Calculated properties

Within r2SCAN, cubic La$_{12}$Fe$_6$Sb (space group Im$\bar{3}$) is found to have a shear modulus G of 13 GPa and an elastic modulus of 36 GPa.
hexagonal WReCN (space group P6$_3$/mmc) was studied in r2SCAN, where its shear modulus G equals 267 GPa and its elastic modulus equals 656 GPa.
Within r2SCAN, orthorhombic ZrTaN$_3$ (space group Pnma) is found to have a shear modulus G of 147.1 GPa and an elastic modulus of 375 GPa.
cubic sodium cuprate(III) (space group Fd$\bar{3}$m) was studied in r2SCAN+U, where its shear modulus G equals 83 GPa and its elastic modulus equals 205 GPa.
Within r2SCAN, orthorhombic Re$_4$Tc$_5$Ge (space group Amm2) is found to have a shear modulus G of 114 GPa and an elastic modulus of 306 GPa.
Within r2SCAN, Ta4Cr5B8 (space group I4/m) is found to have a shear modulus G of 194.6 GPa and an elastic modulus of 467 GPa.
triclinic Ca$_2$Ag(PO$_4$)$_2$ (space group P$\bar{1}$) was studied in r2SCAN, where its shear modulus G equals 30 GPa and its elastic modulus equals 79 GPa.
Within r2SCAN+rVV10, botallackite (copper oxychloride) is found to have a shear modulus G of 25 GPa and an elastic modulus of 63 GPa.
Cm6NiTe2 (space group P-62m) was studied in r2SCAN, where its shear modulus G equals 29 GPa and its elastic modulus equals 73 GPa.
cubic TaFe$_2$ (space group Fd$\bar{3}$m) was studied in r2SCAN, where its shear modulus G equals 101 GPa and its elastic modulus equals 258 GPa. Experimentally, TaFe2 (P63/mmc) has a Young's modulus of 282 GPa (nanoindentation).
Within r2SCAN, monoclinic NbVO$_5$ (space group Cc) is found to have a shear modulus G of 64 GPa and an elastic modulus of 162 GPa.
Within r2SCAN, cubic RhZn (space group Pm$\bar{3}$m) is found to have a shear modulus G of 83.6 GPa and an elastic modulus of 220 GPa.